C7H9NO2S (space group No. 1)
functional: r²SCAN+D3(BJ)
V/N: 9 A^3/atom
experiment: volume = 10.14 Å³/atom (295 K, diffraction)

Al1 Ir4 Ti5 (space group No. 123)
functional: DFT-LDA
V/N: 15 A^3/atom

Ag1 Al1 Si1 Te4 (space group No. 82)
functional: SCAN+rVV10
hole eff. mass (directional harmonic avg.): 0.290 m₀

Ir1 O8 Ti2 W1 (space group No. 35), +1.5% uniaxial strain along [001]
functional: r2SCAN meta-GGA
distance from titanium to the furthest atom in its first coordination sphere: 2.058 angstrom
average strain perpendicular to the loading direction: -0.517 %

Ba1 Cu1 P1 Te4 (space group No. 82)
functional: LAK
hole eff. mass (directional harmonic avg.): 0.363 m₀

Al3 Au5 (space group No. 65)
functional: r2SCAN meta-GGA
electronic density of states near the Fermi level (within about 0.2 eV): 0.211 states/eV per atom

As1 B4 N1 P2 (space group No. 25), at 2 GPa
functional: r²SCAN+D3(BJ)
V/N: 14 A^3/atom

Mo2 Nb2 Ta1 W6 (space group No. 8), -3% biaxial strain in the (100) plane
functional: SevenNet-0 (machine-learned potential)
V/N: 16 A^3/atom

Cd1 Ni2 Sc3 (space group No. 123)
functional: r2SCAN meta-GGA
calculated band-gap energy: 0.0 eV

wolframite-type scandium tantalate, +2.4% uniaxial strain along [010], other dimensions held
functional: M06-HF
calculated band-gap energy: 12.8 eV

Au2 Hg1 S1 Se3 Si1 (space group No. 8)
functional: r²SCAN-L
electron band mass: 0.41 m₀

Ga1 O3 Sb1 (space group No. 160)
functional: WC
calculated minimum direct energy gap: 3.428 eV

rhombohedral sulfur (space group No. 148), -2.25% biaxial strain in the (11-20) plane
functional: DFT-LDA
median energy of optical transitions: 5.586 eV

Cr1 Hf4 N4 V1 (space group No. 8)
functional: r2SCAN meta-GGA
enthalpy of formation: -1.4 eV/atom

CuWS4 (space group P2/c), at 4 GPa
functional: DFT (PBEsol)
electronic density of states near the Fermi level (within about 0.4 eV): 0.502 states/eV per atom

HfZrRu2N4 (space group P3m1)
functional: DFT-LDA
remark: doubtful: it includes the strain energy of another functional's geometry
enthalpy of formation: -1.0 eV/atom